Fe2Ni3 (R-3m, rhombohedral) | EAM (force field) | volume: 10.9 Å³ per atom
AlAsGaN (Pmm2, orthorhombic) | PET-MAD-S 1.6 (machine-learned potential) | elastic Debye temperature: 461.2 K
AlO6Sc3 (Cm, monoclinic) | GGA-PBEsol | mean electron effective mass: 1.54 electron masses
SnSiGe2 (R3m), +1% biaxial strain in the (0001) plane | SevenNet-l3i5 (machine-learned potential) | energy relative to the unstrained cell: 1.718 meV/atom | mean in-plane stress, positive in tension: 1.072 GPa
ScCuZr2O6 (I-42m) | SevenNet-l3i5 (machine-learned potential) | formation energy: -2.60 eV per atom
AlTa (P3m1, trigonal), constrained to the AlW lattice | GGA-PBE | density of states within about 0.2 eV of the Fermi level: 0.712 states/eV per atom
AuCuNiSn (F-43m, cubic) | r²SCAN+rVV10 | calculated band gap: 0.00 eV
corundum-type Cr2O3, +2% (10-10) biaxial strain | MACE-MPA-0 (machine-learned potential) | volume: 10.5 Å³ per atom [expt.: unstrained Cr2O3 (R-3c): volume = 9.64 Å³/atom (298 K, diffraction)]
ordered Sn0.5Ge0.5S0.5Se0.5 (Pmc21, orthorhombic), uniaxial strain ∥ [001]: +0.5% | DFT-LDA | volume: 22.4 Å³ per atom
hexagonal InNi2 | GGA-PBEsol (remark: doubtful) | density of states within about 0.2 eV of the Fermi level: 0.653 states/eV per atom
rutile O2Sn, uniaxial strain ∥ [100]: -2% | HSE06@PBE | calculated smallest direct gap: 2.765 eV [expt.: unstrained O2Sn (rutile, P42/mnm): band gap = 3.7 eV (0 K)]
ScP (Fm-3m), on the lattice of PrP | GGA-PBE | mean distance to the nearest neighbour: 2.929 Å | mean distance from the Sc site to its 6 nearest neighbours: 2.929 Å
S2W (P21/c, monoclinic), uniaxial strain ∥ [001]: -3% | DFT-LDA | density of states within about 0.4 eV of the Fermi level: 0.242 states/eV per atom
CaGe2 (P63mc) | PET-OMat-S (machine-learned potential) | bulk modulus: 49 GPa
ordered MoSe1.5Te0.5 (P3m1, trigonal), uniaxially strained by -1.5% along [11-20], zero transverse strain | PBE+D3(BJ) | mean distance to the nearest neighbour: 2.553 Å | shortest distance from Te to its first shell of neighbours: 2.697 Å | longest distance from Te to its first shell of neighbours: 2.705 Å
B2 ZrRu (Pm-3m) | GGA-PBE | bulk modulus: 183 GPa
Ti2ZrMoGe4 (C2/m) | r²SCAN | mean distance from the Ge site to its 6 nearest neighbours: 2.618 Å
CGeSi2 (Pm, monoclinic), uniaxially strained by +2.4% along [001], zero transverse strain | GFN1-xTB (tight binding) | density of states within about 0.2 eV of the Fermi level: 0.064 states/eV per atom | energy relative to the unstrained cell: 5.934 meV/atom | uniaxial stress, positive in tension: 4.609 GPa
CoGe2IrTb (P4/nmm, tetragonal) | GGA-PBE | lattice constant a: 4.127 Å | lattice constant c: 10.14 Å
SSeZr, freestanding sheet, isotropic in-plane strain of +0.5% | GGA-PBEsol | mean electron effective mass: 0.41 electron masses
Lu2Mg9Sc (P-3m1, trigonal) | RPBE (remark: without LO-TO splitting) | highest zone-center phonon frequency: 243 cm⁻¹
HgNPSi (P3m1, trigonal), uniaxial strain ∥ [11-20]: +1.5% | GGA-PBE (remark: doubtful: the gap is so narrow that the bands may be crossed or inverted) | calculated smallest direct gap: 0.074 eV
FeH2O2, freestanding sheet | HSE | net magnetic moment: 0.80 μB per atom
O6Si2Ti (P-3m1, trigonal) | GGA-PBEsol | density: 4.425 g/cm³ | mean distance to the nearest neighbour: 1.832 Å | lattice constant a: 3.455 Å | lattice constant c: 7.261 Å | mean distance from the Si site to its 8 nearest neighbours: 1.987 Å
CsCu4S3 (P4/mmm, tetragonal) | r²SCAN | volume: 18.9 Å³ per atom
AlAs2B2P (P3m1, trigonal) | MACE-MPA-0 (machine-learned potential) | formation energy: -0.05 eV per atom
O2Si (C2/c, monoclinic), uniaxial strain ∥ [100]: -1.5% | GLLB-SC | mean electron effective mass: 0.58 electron masses [expt.: O2Si (amorphous): electron mass = 0.5 m_e (film, tunnelling effective mass, thermally grown thin oxide, Fowler-Nordheim tunnelling)]
Ru3Si3VZr2 (Amm2, orthorhombic), +1% (001) biaxial strain | GGA-PBEsol | lattice constant a: 3.670 Å | lattice constant b: 11.22 Å | lattice constant c: 6.569 Å | density: 7.622 g/cm³ | mean distance to the nearest neighbour: 2.513 Å | shortest distance from V to its first shell of neighbours: 2.581 Å
ordered Ba0.5Sr0.5MnO3 (P-6m2, hexagonal), moments aligned ferromagnetically | SCAN (remark: doubtful: it includes the strain energy of another functional's geometry) | formation energy: -2.62 eV per atom
ordered Mg0.5Zn0.5O (P3m1, trigonal) | rigid-ion Morse (force field) | energy relative to the Pmn21 structure: 1.08 meV/atom
ordered Mg0.25Zn0.75S (Pm-3m, cubic), at p = 5 GPa | DFT-LDA | volume: 15.3 Å³ per atom
CoGeNiSi (Pmm2, orthorhombic) | WC | density of states within about 0.2 eV of the Fermi level: 0.526 states/eV per atom | mean Fermi velocity: 3.126 10⁵ m/s